First-principles data

Within revPBE, SnO2 [P42/nmc] is found to have a computed smallest direct gap of 0.786 eV. When SnO2 (rutile, P42/mnm) is measured, the band gap is 3.7 eV.
Ag₄V₂O₇ (silver pyrovanadate) [P3̄m1] was studied in DFT-HSE06, where its computed smallest direct gap equals 2.073 eV.
TiO₂ (titanium dioxide) [P4₂/nmc] (constrained to the HfO₂ lattice) was studied in r2SCAN0, where its computed smallest direct gap equals 4.677 eV. Experiment gives unstrained TiO2 (anatase, I41/amd) a smallest direct gap of 3.98 eV (experiment quoted from earlier work).
MgCdGa₂Al₂O₈ [Imm2] (+2% uniaxial deformation along [100], cell otherwise fixed) was studied in DFT-r2SCAN, where its computed smallest direct gap equals 3.358 eV.
Within HSEsol, SnGeSi₈ [R3m] is found to have a computed smallest direct gap of 0.914 eV.
Within DFT-HSE06, K₂PtF₆ (potassium hexafluoroplatinate(IV)) [P3̄m1] is found to have a computed smallest direct gap of 4.705 eV.
Hf₂SnSiO₈ [P1̄] (under biaxial strain of -0.5% in the (010) plane) was studied in HSE06@PBE, where its computed smallest direct gap equals 4.893 eV.
Cs2TiCl4Br2 [Imm2] was studied in HSEsol, where its computed smallest direct gap equals 2.833 eV.